DFT results

PbMgSSe [R-3m], R3m-ordered, unlike-pair fraction 12% | hybrid DFT (HSE06) | cell volume per atom: 23 Å^3/atom
Mg₃La₂O₆ [R3m] | AM05 | cell volume per atom: 15 Å^3/atom
Ni5Al6 [Immm] | EAM (force field) | cell volume per atom: 12 Å^3/atom
Hf5In2N3 [R-3m] | PET-OMat-S (machine-learned potential) | cell volume per atom: 16 Å^3/atom
KLaTa₂O₆ [Fm-3m] | optB88-vdW | cell volume per atom: 13 Å^3/atom
TiSe₂ [P6₃mc], (0001) biaxial strain, ε = -3% | r2SCAN+D3(BJ) | cell volume per atom: 21 Å^3/atom; vs experiment: unstrained TiSe2 (P-3m1): volume = 21.60 Å³/atom (diffraction)
fluorite-type PtSn₂ [Fm-3m] | hybrid DFT (HSE06) | cell volume per atom: 23 Å^3/atom; vs experiment: volume = 22.19 Å³/atom (diffraction)
WPdNi₆ [P4/mmm] | DFT (r2SCAN) | cell volume per atom: 12 Å^3/atom